trigonal La₂YAlO₆ in P3m1 by DFT (PBEsol) -> ΔHf -3.17 eV/atom
ZrHf3O8 in Pmm2 by DFT (PBE) -> ΔHf -3.42 eV/atom
tetragonal CoGa₃ in P4₂/mnm by DFT (PBEsol) -> ΔHf -0.31 eV/atom; vs observed: formation enthalpy -118 kJ/mol (give or take 0.023, by high-temperature direct synthesis calorimetry)
trigonal Cd₃S₂Se in P-3m1 by WC (remark: doubtful: it includes the strain energy of another functional's geometry) -> ΔHf -0.50 eV/atom
rhombohedral CoVSi₄ in R-3m by DFT (PBEsol) -> ΔHf -0.37 eV/atom
TaHfC in P3m1 by DFT (PBEsol) -> ΔHf -0.64 eV/atom
orthorhombic BiTaO₄ (bismuth tantalate) in Pmn2₁ by DFT (PBEsol) -> ΔHf -2.12 eV/atom
Hf2GeSiO8 in I-4m2 by DFT (r2SCAN) -> ΔHf -3.20 eV/atom
trigonal WMo₂CrN₄ in P3m1 by DFT (PBE) (remark: doubtful: it includes the strain energy of another functional's geometry) -> ΔHf -0.56 eV/atom
Au2Ga2Se3Te in P3m1 by PBE+D3(BJ) -> ΔHf -0.06 eV/atom
cubic ordered SrHf₀.₅Zr₀.₅O₃ in Fm-3m by DFT (PBEsol) -> ΔHf -3.40 eV/atom
hexagonal ordered Ti₀.₇₅Hf₀.₂₅ in P6₃/mmc by revPBE (remark: doubtful: it includes the strain energy of another functional's geometry) -> ΔHf 0.03 eV/atom
In4As3P in P-43m by DFT (PBE) -> ΔHf -0.24 eV/atom
TiNbCl6 in Fm-3m by SCAN (remark: doubtful: it includes the strain energy of another functional's geometry) -> ΔHf -1.43 eV/atom
tetragonal Ta₂HfC₃ in I4/mmm by AM05 (remark: doubtful: it includes the strain energy of another functional's geometry) -> ΔHf -0.82 eV/atom
vanadium dioxide(B) in C2/m by DFT-LDA -> ΔHf -2.82 eV/atom; vs observed: VO2 (P21/c): formation enthalpy -172 kcal/mol (298 K)
cubic Ta₄C in Pm-3m by DFT (PBE) -> ΔHf -0.17 eV/atom
tetragonal LaFePtSi₂ in I-4m2 by RPBE -> ΔHf -0.79 eV/atom
tetragonal TaZrC₂ in P4/mmm by MACE-MPA-0 (machine-learned potential) -> ΔHf -0.78 eV/atom
CrW3CN3 in P3m1 by WC (remark: doubtful: it includes the strain energy of another functional's geometry) -> ΔHf -0.33 eV/atom
orthorhombic LiAuS in Fddd by DFT (PBE) -> ΔHf -0.74 eV/atom
β-LaSc₃B₄O₁₂ in R32 by DFT (r2SCAN) (remark: doubtful: it includes the strain energy of another functional's geometry) -> ΔHf -3.33 eV/atom
Mo2S3Se in Pmm2 by PBE+D3(BJ) -> ΔHf -0.93 eV/atom
tetragonal LaAlO₃ (lanthanum aluminate) in I4/mcm by AM05 -> ΔHf -3.35 eV/atom; vs observed: LaAlO3 (perovskite, R-3c): formation enthalpy -1801.6 kJ/mol, or -3.7345 eV/atom (298 K)